| crystal | space group | system | measured | method | remark | result |
|---|---|---|---|---|---|---|
| L12 Mn3Ge | Pm-3m | -1% biaxial strain in the (001) plane | - | LAK | doubtful | mean atomic volume 15.8 Å^3/atom |
| MoGe | P4/nmm | - | - | DFT (PBEsol) | - | near-Fermi-level density of states (DOS, window half-width ≈ 0.2 eV) 0.307 states/eV per atom; average vF 4.422 10⁵ m/s; direction-averaged Drude plasma frequency 3.470 eV; unscreened plasma energy in the basal plane 3.626 eV; ρ × λ (directional average) 22.24 10⁻¹⁶ Ω m²; ρ0λ within the basal plane 20.19 10⁻¹⁶ Ω m² |
| SnZn3SSe3 | Pmm2 | - | - | DFT (r2SCAN) | - | calculated smallest direct gap 1.327 eV |
| AgRhF4 | Cmmm | - | - | r²SCAN+D3(BJ) | - | E_form -1.54 eV atom⁻¹ |
| HfTi2Li3 | P4/mmm | - | - | DFT (r2SCAN) | - | E_form 0.49 eV atom⁻¹ |
| TaW5 | Cmmm | at 6 GPa | - | hybrid DFT (HSE06) | - | calculated band gap 0.00 eV |
| ordered Sc3ZnAl1.5In0.5 | I4mm | - | - | PET-MAD-S 1.6 (machine-learned potential) | - | E_form -0.48 eV atom⁻¹ |
| WNiB | Cmcm | - | - | PET-OMat-S (machine-learned potential) | - | compression modulus 280 GPa |
| Nb3CuAu2Zn6 | Cmmm | - | - | DFT (PBEsol) | - | polycrystalline longitudinal sound velocity 4.637 km s⁻¹; polycrystalline transverse sound velocity 2.296 km s⁻¹; elastic-constant Debye temperature TD 311.4 K |
| Ca2LaTaO6 | R-3 | +1.6% biaxial strain in the (0001) plane | - | DFT (r2SCAN) | - | energy difference ΔE with respect to the unstrained lattice 6.910 meV per atom; average in-plane normal stress (+ tensile, − compressive) 4.693 GPa |
| Pb2NiN2 | I4/mmm | on the lattice of Ca2NiN2 | - | optB88-vdW | - | near-Fermi-level density of states (DOS, window half-width ≈ 0.4 eV) 0.780 states/eV per atom |
| Al7P5Sb2 | R3m | - | - | PBEsol+D3 | doubtful: it includes the strain energy of another functional's geometry | E_form -0.37 eV atom⁻¹ |
| Nb2W3Mo4 | P-3m1 | - | - | hybrid DFT (HSE06) | without LO-TO splitting | highest-frequency Γ mode without LO–TO splitting 261 1/cm |
| Ga6N4PAs | P3m1 | - | - | DFT (r2SCAN) | - | lowest optical phonon frequency at Γ (imaginary shown as negative) 50.34 1/cm |
| VSnTaS6 | P3m1 | - | - | r²SCAN+rVV10 | - | near-Fermi-level density of states (DOS, window half-width ≈ 0.2 eV) 0.357 states/eV per atom; spin polarisation in the vicinity of the Fermi level 47.35 %; largest single-site spin moment (m_max) 1.281 Bohr magnetons |
| PdAgC2 | R-3m | - | - | MACE-MPA-0 (machine-learned potential) | doubtful: it relaxed to a cell whose proportions differ from the given one's by over 8%; without LO-TO splitting | highest-frequency Γ mode without LO–TO splitting 523 1/cm |
| YOF | F-43m | on the lattice of LaOF | - | DFT (r2SCAN) | - | average nearest-neighbor distance 2.484 Å; mean Y-site bond distance (CN = 8) 2.484 Å |
| IrBiS | P213 | - | - | DFT (PBEsol) | - | E_form -0.32 eV atom⁻¹ |
| WV2C3 | Amm2 | - | - | DFT-LDA | doubtful: it includes the strain energy of another functional's geometry | E_form -0.14 eV atom⁻¹ |
| Pt3P2 | P-4m2 | - | - | DFT-LDA | - | near-Fermi-level density of states (DOS, window half-width ≈ 0.2 eV) 0.672 states/eV per atom |
| CoCrF6 | R-3 | - | - | PET-OMat-S (machine-learned potential) | not the ground state; without LO-TO splitting | highest-frequency Γ mode without LO–TO splitting 699 1/cm |
| Li2O | P4_2/mnm | - | Li2O (Fm-3m): volume 8.26 Å³/atom (diffraction) | PET-MAD-S 1.6 (machine-learned potential) | - | mean atomic volume 9.3 Å^3/atom |
| Cd4BeTe5 | R3m | - | - | DFT (PBEsol) | - | harmonic mean of the directional hole effective masses 0.190 m_0 |
| TiSi2-type RuAl2 | - | +1.5% uniaxial strain along [010] | - | GW (G0W0@HSE06) | - | calculated smallest direct gap 1.674 eV |
| Sn2ZrS3Te3 | P3m1 | - | - | r²SCAN-L | doubtful: it includes the strain energy of another functional's geometry | E_form -0.63 eV atom⁻¹ |
| SnSi6C | Pm | -0.75% biaxial strain in the (100) plane | - | WC | - | mean atomic volume 18.2 Å^3/atom |
| Mg2CdZn2O5 | I-4m2 | - | - | hybrid DFT (HSE06) | - | E_form -1.88 eV atom⁻¹ |
| SrCa3S4 | P4/mmm | -0.75% uniaxial strain along [110] | - | PET-OMat-S (machine-learned potential) | - | lowest optical phonon frequency at Γ (imaginary shown as negative) 73.87 1/cm |
| TiMoAuAl | Pmmm | - | - | DFT (r2SCAN) | - | near-Fermi-level density of states (DOS, window half-width ≈ 0.2 eV) 0.613 states/eV per atom; average vF 3.324 10⁵ m/s; direction-averaged Drude plasma frequency 3.877 eV; ρ × λ (directional average) 14.68 10⁻¹⁶ Ω m² |
| KHCl2 | C2/c | - | - | r²SCAN+D3(BJ)-ATM | - | harmonic mean of the directional hole effective masses 1.992 m_0 |
| Cd4SnTe5 | I4/mmm | - | - | DFT (PBEsol) | - | C33 102.3 GPa; C44 19.50 GPa; νH 0.306; polycrystalline longitudinal sound velocity 3.458 km s⁻¹; polycrystalline transverse sound velocity 1.829 km s⁻¹; elastic-constant Debye temperature TD 201.1 K |
| W3Mo | Pm-3n | - | - | HSEsol | - | near-Fermi-level density of states (DOS, window half-width ≈ 0.2 eV) 0.192 states/eV per atom |